Computed values

crystal, symmetry, case, theory, remark, result, experimental value
Cs2InCrI3Cl3, No. 42, -, hybrid DFT (HSE06), -, calculated density 4.003 g cm⁻³; mean nearest-neighbour distance 2.872 Å; unit cell dimension a 10.86 Å; b 12.12 Å; cell parameter along the c axis 11.60 Å; mean Cl NN distance 2.353 Å, -
h-BN, P63/mmc, "Fe substituting for B, 1 in 24", rVV10, -, net spin magnetic moment per cell 5 μ_B; maximum spin magnetic moment on a single atom 3.332 μ_B, -
CsPdO6I, No. 149, -, MACE-MPA-0 (machine-learned potential), -, V/N 18.5 Å3/atom, -
AuSnSb, Pbca, -, PET-OMAD-S (machine-learned potential), -, V/N 24.7 Å3/atom, -
V2Pt3S3Se7, No. 8, "nanosheet, layer count 1", SevenNet-0 (machine-learned potential), doubtful: it includes the strain energy of another functional's geometry, formation energy -0.52 eV atom⁻¹, -
In2AsSb, No. 26, "O_i^{0}, 32 atoms per supercell", hybrid DFT (HSE06), -, computed largest eigenvalue gap in the neighborhood of the Fermi level 0.281 eV; computed energy separation between the highest filled and lowest empty states 0.281 eV, "InAs0.50Sb0.50 (alloy, zinc blende, F-43m): band gap 0.11 eV (film, 5 K, magneto-infrared transmission)"
Zr2FeSi2, No. 127, "(100) surface plane, 6.1 Å thick film", optB88-vdW, doubtful: it includes the strain energy of another functional's geometry, surface formation energy 2.21 J m-2, -
PdAu4Ag4, No. 139, -, r2SCAN+SOC, -, DOS near EF (about ±0.4 eV) 0.238 states/eV per atom, -
Sn5Se5S, No. 12, "(100) surface plane, 6.1 Å thick film", PET-MAD-S 1.6 (machine-learned potential), -, surface formation energy 0.59 J m-2, -
W3Se2Te4, No. 187, "Br_Se, 1 out of 8", HSEsol, -, computed energy separation between the highest filled and lowest empty states 0.000 eV, -
Au6AgIn2, -, "(100)-oriented slab, ≈9 Å thick, In → Cd substitution at the outermost In sites", HSEsol, -, electron work function 4.45 eV, -
SrCaMgPSb, No. 36, -, PBEsol+D3, doubtful: it includes the strain energy of another functional's geometry, formation energy -1.08 eV atom⁻¹, -
Hf3TiSe8, R-3m, -, rev-vdW-DF2, -, formation energy -1.28 eV atom⁻¹, -
LaNiAl4Ge2, No. 166, "(10-10) surface plane, 5.9 Å thick film", r2SCAN+rVV10, -, electron work function 4.12 eV, -
HfTi7N4, Imm2, -, DFT (r2SCAN), -, formation energy -1.43 eV atom⁻¹, -
Pt2CuAl, No. 123, "Ta_Al, 1 out of 8", optPBE-vdW, -, DOS near EF (about ±0.4 eV) 0.254 states/eV per atom, -
Pt5S4Se6, No. 156, -, r2SCAN+D3(BJ), -, unit cell dimension a 3.656 Å; cell parameter along the c axis 25.88 Å, -
HfTiZn2, Fm-3m, "neutral Hf vacancy, 32-atom cell, from the pure elements", DFT-PBEsol, -, formation enthalpy 1.80 eV, -
Nb2CuC, No. 194, "(11-20) surface plane, 6.2 Å thick film", hybrid DFT (HSE06), -, DOS near EF (about ±0.2 eV) 0.582 states/eV per atom, -
Mo2Si, P-31m, -, DFT (r2SCAN), -, computed band gap Eg 0.00 eV, -
Nb5W, No. 65, -, DFT (r2SCAN), -, unit cell dimension a 4.621 Å; b 14.01 Å; cell parameter along the c axis 3.264 Å, -
LiH3NI, P21, -, DFT-PBEsol, -, computed largest eigenvalue gap in the neighborhood of the Fermi level 3.834 eV; computed energy separation between the highest filled and lowest empty states 3.834 eV, -
TaWMo2C4, No. 156, -, DFT-PBEsol, -, formation energy -0.24 eV atom⁻¹, -
LuScInF7, No. 71, -, DFT-PBEsol, -, formation energy -3.52 eV atom⁻¹, -